First-principles data

Task: estimate the r2SCAN result for WGeO$_{4}$ (R-3m).
Answer: D$_{calc}$ 3.204 g cm⁻³, ⟨d$_{NN}$⟩ 1.769 Å, a-axis length 6.788 Å, c lattice constant 24.97 Å and average W-site bond length (4 nearest neighbors) 1.793 Å

Q: What does PBE+U give for MnAlF$_{5}$ (Cmcm)?
A: The mean atomic volume is 13 Å³/atom.
Experiment gives it a volume of 12.03 Å³/atom (diffraction).

Task: estimate the LDA result for ZrMoC$_{2}$ (P4/mmm) (+1.5% (001) biaxial strain, out-of-plane dimension fixed).
Answer: density of states within about 0.2 eV of the Fermi energy 0.451 states/eV per atom and average Fermi velocity 6.016 10⁵ m/s

Q: What does PBEsol give for LuSc3Ga2Al2O12 (R3) (-1.2% uniaxial strain along [0001]) (remark: doubtful: it includes the strain energy of another functional's geometry)?
A: The strain energy is -1.556 meV/atom.

Task: estimate the PBE result for Ni4AgCuSn2 (P4/mmm) (-1% uniaxial strain along [100]).
Answer: mean atomic volume 14 Å³/atom

Q: What does LDA (VWN) give for MnFe$_{2}$Pd$_{4}$Pt$_{5}$ (Pmm2)?
A: The density of states within about 0.4 eV of the Fermi energy is 0.968 states/eV per atom, the spin polarisation near the Fermi level is -25.80 % and the maximum site-projected spin moment is 3.723 μ_B.

Task: estimate the LDA result for Ga8Se5S3 (Cm).
Answer: electron band mass 0.14 m_0

Q: What does GFN1-xTB (tight binding) give for NbMoS$_{3}$Se (P3m1) (+1.2% biaxial strain parallel to (0001))?
A: The theoretical band gap is 0.0 eV.

Task: estimate the revPBE result for ScNbTe$_{3}$ (R-3).
Answer: theoretical band gap 0.0 eV

Q: What does r2SCAN give for NaAgSe (P4/nmm)?
A: The formation energy is -0.8 eV atom⁻¹.

Task: estimate the PBE+U result for Cd$_{3}$ZnSe$_{2}$Te$_{2}$ (P3m1) ([0001] axis strained uniaxially by -4.5%).
Answer: theoretical band gap 0.3 eV

Q: What does PBEsol give for Ba2SrTi3O9 (Amm2) (+1.2% biaxial strain in the (001) plane)?
A: The strain energy is 3.746 meV/atom and the avg. in-plane stress (+ = tension) is 4.070 GPa.

Q: What does PBE give for 9R Li (remark: doubtful: it includes the strain energy of another functional's geometry)?
A: The ΔE vs. BCC is -1.36 meV/atom.

Task: estimate the PBEsol result for Ge$_{2}$Sc$_{2}$Te$_{5}$ (P-3m1).
Answer: direction-averaged hole mass m$_{h}$ (harmonic mean) 0.704 m_0

Q: What does PBEsol give for Tl$_{2}$CdGeTe$_{4}$ (I-42m) ([001] axis strained uniaxially by +1%)?
A: The a-axis length is 8.292 Å, the c lattice constant is 7.046 Å, the D$_{calc}$ is 7.570 g cm⁻³, the ⟨d$_{NN}$⟩ is 2.859 Å, the shortest Ge–neighbor distance in the first coordination shell is 2.629 Å and the largest Ge–ligand distance in the first coordination shell is 2.629 Å.
Experiment gives unstrained Tl2CdGeTe4 (I-42m) a = 8.383 Å.

Q: What does rSCAN give for Pb$_{3}$CdSe$_{4}$ (C2/m)?
A: The mean atomic volume is 28 Å³/atom.